DFT results

Q: What does LDA (VWN) give for fluorite-type TbH2 (-0.75% (111) biaxial strain) (remark: not the ground state)?
A: The mean Fermi velocity is 0.477 10⁵ m/s, the spin polarisation near the Fermi level is -93.85 % and the largest spin moment on one atom is 5.875 μB.
Experimentally, unstrained TbH2 (Fm-3m) has an ordered moment of 7.6 μB (for Tb, 4.6 K, neutron diffraction).

Task: estimate the PBE result for orthorhombic Na2CrO4 [No. 63] (remark: doubtful).
Answer: lowest optical phonon at the zone centre (negative if imaginary) 51.47 cm⁻¹

Task: estimate the PBE result for sodium tin antimonide (NaSnSb) [No. 129].
Answer: volume 34.4 Å³ per atom

Q: What does PBE give for zinc oxide (ZnO) (pressurized to 20 GPa) (remark: doubtful)?
A: The static dielectric constant is 8.6.
In the lab, ZnO (P63mc) at ambient pressure shows a static permittivity of 8.84.

Task: estimate the GFN1-xTB (tight binding) result for In6P5As [No. 156] (remark: without LO-TO splitting).
Answer: highest zone-center phonon frequency 350 cm⁻¹

Q: What does PBE give for platinum iridium nickel silicide (Pt2IrNiSi4) [No. 6] (-1.5% [001] uniaxial strain)?
A: The volume is 14.3 Å³ per atom.

Q: What does MS2 give for lithium tantalum vanadium oxide (Li2TaVO6) [No. 83] (remark: doubtful)?
A: The mean electron effective mass is 0.56 electron masses.

Q: What does PBEsol give for ordered W0.5Mo0.5Ge0.5Si1.5 [No. 6] (-1% (001) biaxial strain)?
A: The density of states within about 0.4 eV of the Fermi level is 0.159 states/eV per atom, the energy relative to the unstrained cell is 4.289 meV/atom and the mean in-plane stress, positive in tension is -5.001 GPa.